Simulation summary

WC run on hexagonal RbZnP [No. 194] finished: atomic volume = 25.5 Å³ per atom
r2SCAN+D3(BJ) run on γ-nitrogen (N) (remark: doubtful: two programs disagree under rev-vdW-DF2) finished: atomic volume = 19.1 Å³ per atom
BEEF-vdW run on tetragonal SrCo2Sn2 [No. 139] finished: atomic volume = 21.8 Å³ per atom
GFN1-xTB (tight binding) run on tetragonal Pd7Tl [No. 139] finished: atomic volume = 16.6 Å³ per atom
HSE06 hybrid DFT run on Mg3ZrTi2Pd6 [Immm] finished: atomic volume = 16.2 Å³ per atom
optPBE-vdW run on tetragonal Ba4NiZn [No. 123] finished: atomic volume = 39.9 Å³ per atom
PBEsol+D3(BJ)-ATM run on cubic MgHfIrIn [No. 216] finished: atomic volume = 17.0 Å³ per atom
SevenNet-l3i5 (machine-learned potential) run on monoclinic In2Ga2PSb3 [No. 8], 4.5 GPa finished: atomic volume = 27.8 Å³ per atom
OFR2 run on ZrZnGa2 [P4/mmm] finished: atomic volume = 16.2 Å³ per atom
PET-OMAD-S+D3(BJ) (machine-learned potential) run on NaN3 [C2/m] finished: atomic volume = 13.9 Å³ per atom
PBEsol+D3 run on monoclinic SbNTe [No. 14] finished: atomic volume = 30.3 Å³ per atom
r2SCAN meta-GGA run on tetragonal AuIn3P2Se2 [No. 115] finished: atomic volume = 26.7 Å³ per atom
OFR2 run on rhombohedral ordered AlP0.75As0.25 [No. 160], -0.5% equibiaxial strain in (0001) finished: atomic volume = 20.8 Å³ per atom
OFR2 run on rhombohedral PdPt2Bi2 [No. 166], +1% equibiaxial strain in (0001) finished: atomic volume = 21.2 Å³ per atom
MS-B86bl run on D019 Fe3Ga [No. 194], -0.8% equibiaxial strain in (10-10) finished: atomic volume = 11.9 Å³ per atom [observed: unstrained Fe3Ga (Pm-3m): volume = 12.67 Å³/atom (diffraction)]
optPBE-vdW run on 1T-NbS2 finished: atomic volume = 20.2 Å³ per atom
r2SCAN meta-GGA run on monoclinic VBiO5 [No. 15] finished: atomic volume = 15.7 Å³ per atom
r2SCAN+rVV10 run on L10 FeCo [No. 123] finished: atomic volume = 11.3 Å³ per atom [observed: FeCo (Pm-3m): volume = 11.66 Å³/atom (diffraction)]
r2SCAN meta-GGA run on tetragonal ordered Ga0.5Al0.5N [No. 129], 8 GPa finished: atomic volume = 8.6 Å³ per atom
optB86b-vdW+U run on tetragonal GdIrSi3 [No. 107] finished: atomic volume = 17.3 Å³ per atom
PET-MAD-S 1.6 (machine-learned potential) run on cubic perovskite SrSiO3, uniaxially strained by -0.8% along [110] finished: atomic volume = 9.8 Å³ per atom [observed: unstrained SrSiO3 (C2/c): volume = 14.87 Å³/atom (293 K, diffraction)]
rVV10 run on triclinic Hf2TiSe3S3 [No. 1], 4.5 GPa finished: atomic volume = 21.2 Å³ per atom
r2SCAN meta-GGA run on monoclinic Pd3Al2GaO6 [No. 12] finished: atomic volume = 10.7 Å³ per atom
SOGGA run on orthorhombic RuB [No. 71] finished: atomic volume = 10.0 Å³ per atom
AM05 run on K2Na2Mg3ZnP4 [Fmm2] finished: atomic volume = 22.6 Å³ per atom
mBEEF run on ScCu5 [P6/mmm] finished: atomic volume = 13.6 Å³ per atom
HSE06 hybrid DFT run on tetragonal BeCu2Cl4 [No. 121], 4 GPa finished: atomic volume = 18.8 Å³ per atom
MACE-MPA-0 (machine-learned potential) run on tetragonal MgScTi [No. 129] finished: atomic volume = 21.3 Å³ per atom
HSEsol run on hexagonal Mg3La3Zn2Al [No. 189] finished: atomic volume = 25.3 Å³ per atom
AM05 run on orthorhombic NiP [No. 63] finished: atomic volume = 11.7 Å³ per atom [observed: NiP (Pbca): volume = 12.72 Å³/atom (diffraction)]
PET-OMAD-S (machine-learned potential) run on rhombohedral Hg7S5Se2 [No. 160] finished: atomic volume = 26.3 Å³ per atom
PET-OMat-S (machine-learned potential) run on half-Heusler HfRhAs [No. 216] finished: atomic volume = 18.7 Å³ per atom